Computed values

Calculations on Al2PAs (P-4m2) with GW (G0W0 from PBE) yield a calculated minimum direct energy gap of 2.095 eV. With PBE0, we obtain for TiSiC2 (#160) a calculated minimum direct energy gap of 2.924 eV. Calculations on rock-salt barium selenide (#225) ((001) in-plane biaxial strain of +1.5%) with PBEsol yield a calculated minimum direct energy gap of 2.021 eV. In experiments on unstrained BaSe (NaCl type, Fm-3m), the smallest direct gap is 3.66 eV (single crystal, 2 K, direct gap at X point). Calculations on AlBN2 (#156) (-2.25% axial strain along [1-100] at fixed cross-section) with HSE06@PBE yield a calculated minimum direct energy gap of 6.651 eV. Calculations on lithium fluoride with LDA (VWN) yield a calculated minimum direct energy gap of 8.993 eV. In the lab, it shows a band gap of 13.7 eV (rock salt, mostly low-temperature values). With HSE06@PBE, we obtain for CdCl2-type CdBr2 (R-3m) (+3% uniaxial strain along [11-20]) a calculated minimum direct energy gap of 3.856 eV. Measurements on unstrained CdBr2 (R-3m) find a band gap of 4.5 eV. With HSE06@PBE, we obtain for chalcopyrite lithium aluminum telluride a calculated minimum direct energy gap of 2.976 eV. With PBEsol, we obtain for Ga2AlAs3 (I-4m2) (on the lattice of Ga2AlP3) a calculated minimum direct energy gap of 1.364 eV. Calculations on GaB2N2P (#119) (+3.6% (001) biaxial strain, out-of-plane dimension fixed) with LDA yield a calculated minimum direct energy gap of 0.956 eV. Calculations on aluminum antimonide (uniaxially strained by +1.5% along [110]) with rSCAN yield a calculated minimum direct energy gap of 1.832 eV. When unstrained AlSb (F-43m) is measured, the smallest direct gap is 2.3 eV (300 K). With PBE0, we obtain for AlBNAs (#160) a calculated minimum direct energy gap of 2.188 eV. With PBE0, we obtain for B3 zinc(II) oxide (-4.5% axial strain along [111] at fixed cross-section) a calculated minimum direct energy gap of 3.144 eV. Experimentally, unstrained ZnO (zinc blende, F-43m) has a band gap of 3.27 eV. With r²SCAN, we obtain for wurtzite boron phosphide (#186) (uniaxially strained by +2% along [0001]) a calculated minimum direct energy gap of 2.958 eV. In the lab, BP (F-43m) shows a smallest direct gap of 4.25 eV (film, photo- and electroreflectance). Calculations on gallium(III) arsenide with HSE06@PBE yield a calculated minimum direct energy gap of 1.263 eV. Measurements on it find a band gap of 1.42 eV (300 K). With LAK, we obtain for α-cristobalite silicon dioxide a calculated minimum direct energy gap of 6.191 eV. In the lab, SiO2 (P42/mnm) shows an optical gap of 8.75 eV (single crystal, 290 K, optical absorption threshold). Calculations on zinc(II) selenide (uniaxially strained by -2% along [001]) with HSE06@PBE yield a calculated minimum direct energy gap of 2.324 eV. As measured, unstrained ZnSe (zincblende, F-43m) has a band gap of 2.82 eV (direct).